DFT results

With r2SCAN+rVV10, we obtain for CrMo$_{5}$Te$_{8}$ [P1] an atomic volume of 25.7 A^3/atom.

With r2SCAN+rVV10, we obtain for MgPdBi2 [P3m1] an atomic volume of 25.1 A^3/atom.

Calculations on Sc2Ge2Te5 [C2/m] with r2SCAN+rVV10 yield an atomic volume of 28.4 A^3/atom.

Calculations on Sr$_{2}$Hf$_{2}$S$_{7}$ [C2/m] with r2SCAN+rVV10 yield an atomic volume of 22.7 A^3/atom.

Calculations on Mg$_{3}$Be$_{4}$ON$_{4}$ [R$\bar{3}$m] with DFT (r2SCAN) yield an atomic volume of 7.9 A^3/atom.

Calculations on CdO [Fm-3m] with DFT (r2SCAN) yield an atomic volume of 13.0 A^3/atom. As measured, it has a volume of 12.94 Å³/atom (diffraction).

With DFT (r2SCAN), we obtain for Co$_{3}$Ni$_{3}$Cu [R$\bar{3}$m] an atomic volume of 10.8 A^3/atom.

With r2SCAN+U, we obtain for Mn3Fe3Sc4Cr2O18 [P31m] an atomic volume of 10.8 A^3/atom.

With r2SCAN+U, we obtain for Mn$_{5}$O$_{8}$ [R$\bar{3}$] an atomic volume of 10.7 A^3/atom. In experiments on Mn5O8 (C2/m), the volume is 10.42 Å³/atom (diffraction).

Calculations on CrCoAl$_{2}$ [P4/mmm] with DFT (r2SCAN) yield an atomic volume of 13.0 A^3/atom.

Calculations on Ba$_{2}$Sr$_{2}$BeO$_{5}$ [P2$_{1}$/m] with DFT (r2SCAN) yield an atomic volume of 17.4 A^3/atom.

With DFT (r2SCAN), we obtain for Sr$_{3}$Y$_{2}$Sb$_{4}$ [Pmc2$_{1}$] an atomic volume of 34.6 A^3/atom.

Calculations on Sc$_{2}$TiSnO$_{6}$ [P$\bar{1}$] with r2SCAN+rVV10 yield an atomic volume of 12.3 A^3/atom.

Calculations on Nb$_{5}$N$_{4}$ [I4/m] with DFT (r2SCAN) yield an atomic volume of 11.6 A^3/atom.

Calculations on CaMnTiN3 [C2/m] with r2SCAN+U yield an atomic volume of 11.8 A^3/atom.

With DFT (r2SCAN), we obtain for Sr$_{2}$Zn$_{2}$TiN$_{4}$ [Ccce] an atomic volume of 14.0 A^3/atom.